crystal; space group; system; theory; result; experimental value
CsSn2Br5; I4/mcm; -3% strain applied along the [110] axis; HSE06; theoretical smallest direct gap 3.350 eV; unstrained CsSn2Br5 (I4/mcm): band gap = 3.3 eV (powder, diffuse reflectance)
Ag3Cu2NiIn2; R3m; -; PBEsol; DOS within ~0.2 eV of EF 0.304 states/eV per atom; -